## Cd₃Hg₂Se₄Te (Imm2)
r2SCAN results
V/N: 30.4 Å^3/atom

## Pd₅AuSb (palladium gold antimonide) (P4/mmm)
r2SCAN results
calculated E_g: 0.00 eV

## SrCu₂O₂ (strontium copper oxide) (I4₁/amd), -1% biaxial strain in the (001) plane
PBEsol results
m_e*: 0.29 mₑ

## MoNi3 (Pmmn), -2.4% biaxial strain in the (010) plane
PET-OMat-S (machine-learned potential) results
strain energy: 17.39 meV/atom
half-trace of the in-plane stress tensor (compression negative): -9.708 GPa

## Rb₂CaMn₂Te₄ (rubidium calcium manganese telluride) (C2/m), on the lattice of Cs2CaMn2Te4
PBEsol+DMFT results
largest long-lived d-shell local moment in the paramagnetic state: 4.800 Bohr magnetons
maximum instantaneous local moment of a d shell: 4.822 Bohr magnetons

## Co-Cu-Ti compound Co₃CuTi₂ (P3m1), at 4.5 GPa
GAM results
mean density of states in a window of roughly ±0.2 eV centred on E_F: 1.289 states/eV per atom
electron spin polarization in an energy window around E_F: -53.91 %
largest on-site spin moment: 1.757 Bohr magnetons

## TaMoN₂ (tantalum molybdenum nitride) (Pmm2), Pmm2 order with 17% unlike pairs
r2SCAN results
formation enthalpy: -0.86 eV per atom

## Ga₂S₂Te (R-3m), -3% biaxial strain in the (0001) plane
r2SCAN+D3(BJ) results
V/N: 20.6 Å^3/atom

## LiTaO₃ (lithium tantalum oxide) (R-3c)
PET-OMAD-S (machine-learned potential) results
V/N: 10.6 Å^3/atom
expt.: LiTaO3 (R3c): volume 10.56 Å³/atom (diffraction)

## C₄H₁₂F₄O₂Se₂Sn₂ (P-1), at 8 GPa
B1WC results
calculated E_g (direct): 4.616 eV

## BaGe₆ (barium germanide) (Cmcm)
r2SCAN results
formation enthalpy: -0.18 eV per atom

## CaTa7O9 (P4/mmm), on the lattice of BaTa7O9
MACE-MPA-0 (machine-learned potential) results
C44: 57.69 GPa
ν_VRH: 0.330
longitudinal sound velocity v_l (polycrystalline): 5.071 km s⁻¹
polycrystalline shear wave velocity: 2.553 km s⁻¹
Θ_D (elastic): 360.5 K

## Al₂O (aluminum oxide) (I4₁/amd)
PBEsol results
mean density of states in a window of roughly ±0.2 eV centred on E_F: 0.039 states/eV per atom

## Ge₃SeTe₂ (Immm)
r2SCAN results
formation enthalpy: -0.03 eV per atom

## C₄H₅NO₄S (P-1), +2% biaxial strain in the (100) plane, other dimensions held
rVV10 results
m_e*: 2.99 mₑ

## Pd-Au-In compound Pd₄AuIn (C2/m), +1.6% biaxial strain in the (001) plane
r2SCAN results
mean density of states in a window of roughly ±0.2 eV centred on E_F: 0.437 states/eV per atom
strain energy: 3.952 meV/atom
half-trace of the in-plane stress tensor (compression negative): 2.526 GPa